First-principles data

RhNaCs$_2$Cl$_6$ (P$\bar{3}$m1) was studied in DFT (PBEsol), where its formation energy from the elements equals -1.53 eV per atom. Cs2TlTaSe4 (I-42m) was studied in hybrid DFT (HSE06), where its calculated smallest direct gap equals 3.310 eV. ZnCuEu$_2$ (R3m) was studied in optPBE-vdW, where its total magnetic moment per atom equals 3.67 μ_B/atom. Within OFR2, Al$_4$NbTi (F$\bar{4}$3m) is found to have an electronic density of states near the Fermi level (within about 0.2 eV) of 0.463 states/eV per atom. RuZrCl$_6$ (P31m) was studied in r2SCAN+rVV10, where its electron effective mass equals 2.09 mₑ. Within MACE-MPA-0 (machine-learned potential), Mg$_2$Si$_3$GeO$_{10}$ (P$\bar{1}$) is found to have a V/N of 10.3 Å^3/atom. CuCaAs (P6$_3$/mmc) was studied in DFT (r2SCAN), where its lattice constant a equals 4.157 Å, its lattice parameter c equals 7.949 Å, its density equals 4.984 g/cm^3 and its mean nearest-neighbour distance equals 2.639 Å. When CuCaAs (P63/mmc) is measured, a = 4.184 Å (X-ray diffraction). Within r2SCAN+D3(BJ), orthorhombic Cu2GeSe3 (Imm2) is found to have an electronic density of states near the Fermi level (within about 0.2 eV) of 0.126 states/eV per atom. NiYB$_2$ (Amm2) was studied in hybrid DFT (HSE06), where its v$_t$ (polycrystal) equals 3.375 km/s and its elastic Debye temperature θ$_D$ equals 471.3 K. SrPdH6 (R-3m) was studied in PET-MAD-S 1.6 (machine-learned potential) (remark: without LO-TO splitting), where its ω$_{max}$(Γ) equals 2118 cm^-1. Within DFT (r2SCAN), Ru$_2$YSb$_2$ (I4/mmm) is found to have a calculated band gap of 0.00 eV. lanthanum lutetium oxide (LaLuO$_3$) (Pnma) ((001) plane strained biaxially by +2%) was studied in DFT (PBEsol), where its lowest Γ-point phonon frequency excluding acoustic modes (imaginary reported as negative) equals 74.31 cm^-1, its orientationally averaged electronic relative permittivity ε$_r$,∞ equals 4.753 and its direction-averaged n(0) equals 2.180. InScN$_2$ (P4/nmm) was studied in SOGGA11, where its elastic modulus C$_{13}$ equals 125.2 GPa, its elastic modulus C$_{33}$ equals 342.4 GPa, its elastic modulus C$_{44}$ equals 144.1 GPa, its Poisson's ratio (Hill) equals 0.227, its v$_L$ (polycrystal) equals 7.616 km/s and its v$_t$ (polycrystal) equals 4.526 km/s. the lithium aluminum selenide LiAlSe2 (P-3m1) (keeping the LiAlS2 lattice) was studied in r2SCAN+D3(BJ), where its calculated smallest direct gap equals 3.359 eV. Experiment gives unstrained LiAlSe2 (Pna21) a band gap of 3.6 eV (powder, optical band gap). aluminium monotelluride (AlTe) (Fm$\bar{3}$m) (uniaxially strained by +1.5% along [001]) was studied in DFT (r2SCAN) (remark: without LO-TO splitting), where its ω$_{max}$(Γ) equals 134 cm^-1. Within hybrid DFT (HSE06), Be$_3$HgS$_2$Se$_2$ (Pmm2) ((001) plane strained biaxially by +0.8%) is found to have a calculated smallest direct gap of 2.445 eV. Within HSEsol, MnP-type nickel monogermanide (uniaxially strained by -1% along [001]) is found to have a V/N of 12.7 Å^3/atom. Measurements on unstrained NiGe (Pnma) find a volume of 13.40 Å³/atom (diffraction). Mg2Cd4Se5Te (P3m1) was studied in DFT (r2SCAN), where its electron effective mass equals 0.14 mₑ. Within DFT (r2SCAN), KLaTe2 (R-3m) is found to have a density of 4.577 g/cm^3, a mean nearest-neighbour distance of 3.331 Å, a lattice constant a of 4.716 Å, a lattice parameter c of 24.48 Å and an average distance from the K site to its 6 nearest neighbors of 3.564 Å. As measured, it has a = 4.666 Å (single crystal, single-crystal X-ray diffraction). Within MS2, Ge$_2$Si (I4$_1$/amd) ((110) plane strained biaxially by -1%) is found to have a V/N of 21.6 Å^3/atom. Within r2SCAN+SOC, NbTaHf$_2$Ge$_2$ (Immm) is found to have an electronic density of states near the Fermi level (within about 0.4 eV) of 0.451 states/eV per atom. CdCu$_2$SiS$_3$Se (Cm) was studied in r2SCAN+rVV10 (remark: doubtful: it includes the strain energy of another functional's geometry), where its formation energy from the elements equals -0.63 eV per atom. SnCdAsSb (R3m) (uniaxially strained by +3% along [0001]) was studied in DFT (PBEsol), where its lowest Γ-point phonon frequency excluding acoustic modes (imaginary reported as negative) equals 37.74 cm^-1. Ag$_2$Au$_4$La (I4/mmm) was studied in DFT-LDA, where its V/N equals 19.0 Å^3/atom.